DFT results

SevenNet-l3i5+D3(BJ) (machine-learned potential) predicts that trigonal Te (+2% uniaxial deformation along [1-100]) (remark: without LO-TO splitting) has a top zone-centre optical mode of 104 cm-1. Experiment gives unstrained Te (P3221) a highest zone-centre phonon of 142 cm⁻¹ (Raman).
DFT-PBE gives lead sulfide (PbS) (space group P63mc, #186) a theoretical density of 6.042 g/cm3, a mean nearest-neighbour distance of 2.897 angstrom, a lattice constant a of 5.018 angstrom, a lattice parameter c of 6.031 angstrom and an average nearest-neighbor distance at the 4-coordinate Pb site of 2.924 angstrom. In experiments on PbS (cubic, Fm-3m), the density is 7500 kg/m³ (299 K).
GFN1-xTB (tight binding) predicts that B20 CoSi (space group P213) (-0.5% biaxial strain in the (001) plane) (remark: without LO-TO splitting) has a top zone-centre optical mode of 420 cm-1. When unstrained CoSi (P213) is measured, the highest zone-centre phonon is 420 cm⁻¹ (single crystal, infrared reflectivity).
GLLB-SC gives Zn2AsI (space group R3m, #160) (under 2 GPa pressure) a calculated minimum direct energy gap of 1.009 eV.
DFT (LDA) predicts that CaMn2Pb2 intermetallic (space group I4/mmm, #139) (alternating spin-up and spin-down (110) planes) has a net magnetic moment μ of 0.00 μ_B/atom.
MACE-MPA-0 (machine-learned potential) predicts that gallium aluminum arsenide (Ga5AlAs6) (space group C222, #21) (+1% (001) biaxial strain) has a strain energy Es of 1.260 meV per atom and a mean biaxial stress (tension positive) of 0.843 GPa.
PBE+D3 gives Sb2SSeTe (space group R3m, #160) an isotropic shear modulus μ (Hill approximation) of 24.55 GPa, a Hill-averaged Young's modulus of 60.78 GPa, a second-order elastic constant C11 of 88.64 GPa, a second-order elastic constant C12 of 25.03 GPa and a second-order elastic constant C13 of 23.85 GPa.
DFT-PBE predicts that PbSnSe2 (space group Pmm2) (remark: without LO-TO splitting) has a top zone-centre optical mode of 91 cm-1.
DFT-PBE predicts that LiPb2O6I (space group Fm-3m, #225) (-1.5% (111) biaxial strain) (remark: doubtful) has a harmonic mean of the directional hole effective masses of 1.732 m_e.
DFT-PBE predicts that hafnium zirconium titanium oxide (HfZr2TiO8) (space group Pm, #6) (-1.5% (010) biaxial strain, out-of-plane dimension fixed) has a calculated Eg of 3.06 eV.
SevenNet-0+D3(BJ) (machine-learned potential) gives ZrTi3O8 (space group Cm) (+1.5% biaxial strain in the (010) plane) a volume per atom of 12.6 A^3/atom.
HSE03 predicts that Sn3Ge3N8 (space group Pm, #6) has a calculated minimum direct energy gap of 1.862 eV.
DFT (LDA) gives Na2Ti2Sb2O (space group I4/mmm) (+3.6% biaxial strain in the (110) plane) a density of states within about 0.2 eV of the Fermi energy of 0.525 states/eV per atom and a maximum site-projected spin moment of 0.000 μ_B.
optB88-vdW predicts that cobalt iodide (CoI2) (space group C2/m, #12) (remark: doubtful: the cell's symmetry or starting geometry may have kept it from a lower structure) has a density of states within about 0.2 eV of the Fermi energy of 1.121 states/eV per atom, a spin polarization near EF of -5.12 % and a maximum site-projected spin moment of 1.385 μ_B.
RPBE+D3 gives Ca2MgH4P2O10 (space group P-1, #2) (+2% (001) biaxial strain) a CBM effective mass of 0.48 m_e.
PET-MAD-S 1.6 (machine-learned potential) gives GaAl2PAs2 (space group P3m1, #156) (-0.75% uniaxial deformation along [0001]) a volume per atom of 21.9 A^3/atom.
DFT-PBE gives spinel CdIn2O4 a ΔHf of -1.46 eV/atom.
r2SCAN+rVV10 gives ruthenium cobalt nickel silicide (RuCoNiSi6) (space group P3m1, #156) (under 20 GPa pressure) a density of states within about 0.2 eV of the Fermi energy of 0.286 states/eV per atom.
PBE+U gives manganese iron niobium oxide (MnFe2Nb2O8) (space group C2/c, #15) a net magnetic moment μ of 0.00 μ_B/atom.
DFT (LDA) gives AlBNAs (space group P3m1, #156) a volume per atom of 13.4 A^3/atom.
r2SCAN+rVV10 predicts that yttrium indium oxide (Y3InO) (space group Pm-3m, #221) has a bulk modulus of 89 GPa.
PET-OMAD-S (machine-learned potential) gives tantalum molybdenum nitride (TaMo3N4) (space group P2/m, #10) (+1.5% uniaxial deformation along [001]) a volume per atom of 10.1 A^3/atom.
DFT (LDA) predicts that Mn2P2O7 (space group P21/c, #14) (+1.6% (001) biaxial strain, out-of-plane dimension fixed) (remark: not the ground state) has a net magnetic moment μ of 0.91 μ_B/atom.
PBE+U gives potassium sodium manganese oxide (K4NaMnO4) (space group Pmmn, #59) a volume per atom of 19.6 A^3/atom.
DFT-PBEsol predicts that a two-dimensional crystal of Ga2SeS (in-plane strain: +1.5%, biaxial) has a calculated Eg of 1.95 eV.
PW91 gives a two-dimensional crystal of VOCl a density of states within about 0.2 eV of the Fermi energy of 0.814 states/eV per atom, a spin polarization near EF of 99.91 % and a maximum site-projected spin moment of 1.834 μ_B.
DFT-PBEsol predicts that palladium nickel germanide (Pd5NiGe3) (space group Amm2, #38) (-0.8% (001) biaxial strain) has a density of states within about 0.2 eV of the Fermi energy of 0.234 states/eV per atom, a strain energy Es of 1.064 meV per atom and a mean biaxial stress (tension positive) of -1.459 GPa.
DFT-PBE gives Ti2SeS (space group Imm2, #44) a lattice constant a of 3.345 angstrom, a b of 6.626 angstrom, a lattice parameter c of 5.797 angstrom, a theoretical density of 5.344 g/cm3, a mean nearest-neighbour distance of 2.527 angstrom and a minimum distance from Ti to its nearest neighbors of 2.523 angstrom.
DFT-PBE gives Cs2La2Sb2O (space group Imm2, #44) a ΔHf of -1.07 eV/atom.
DFT (LDA) predicts that PbGe2SiO8 (space group Imm2) (at 4 GPa) has a lattice constant a of 6.208 angstrom, a b of 6.376 angstrom, a lattice parameter c of 5.905 angstrom, a theoretical density of 7.225 g/cm3, a mean nearest-neighbour distance of 1.836 angstrom and an average nearest-neighbor distance at the 6-coordinate Pb site of 2.073 angstrom.
DFT-PBE predicts that yttrium indium nitride (YInN2) (space group P4/mmm, #123) (remark: doubtful) has a density of states within about 0.2 eV of the Fermi energy of 0.022 states/eV per atom.
PET-MAD-S 1.6 (machine-learned potential) predicts that Zr3Ga2 intermetallic (space group P4/mbm, #127) has a volume per atom of 20.0 A^3/atom. In the lab, it shows a volume of 19.94 Å³/atom (diffraction).